DFT results

BaAlBO4 (space group P21/c) by r²SCAN -> magnetic moment per atom 0.0 μB/atom
ordered Cd0.5Zn0.5GeAs2 (space group I-4) by r²SCAN -> magnetic moment per atom 0.0 μB/atom
HfMn3Pd12 (space group P4/mmm) by r²SCAN (remark: the magnetic order is undecided) -> magnetic moment per atom 0.0 μB/atom
Sr2CuO2Cl (space group R-3m) by r²SCAN -> magnetic moment per atom 0.0 μB/atom
In3AlN4 (space group Cm) by r²SCANh -> magnetic moment per atom 0.0 μB/atom
Mn12Fe17 (space group I-43m) by r²SCAN -> magnetic moment per atom 1.6 μB/atom
Li5InS4 (space group Pmmn) by r²SCAN+rVV10 -> magnetic moment per atom 0.0 μB/atom
PbCr4S8 (space group F-43m) by r²SCAN (remark: the magnetic order is undecided) -> magnetic moment per atom 0.9 μB/atom
ordered IrSn0.5Si0.5 (space group Pmmn) by r²SCAN -> magnetic moment per atom 0.0 μB/atom
Cu2SiSe3 (space group Cc) by r²SCANh -> magnetic moment per atom 0.0 μB/atom
6H-BaFeO3 (space group P63/mmc) by r²SCAN -> magnetic moment per atom 0.7 μB/atom [experiment: BaFeO3 (cubic perovskite, Pm-3m): saturation moment per atom 0.7 μB (powder, in a saturating field, magnetisation)]
Sc3SbSe2 (space group P-3m1) by r²SCAN -> magnetic moment per atom 0.0 μB/atom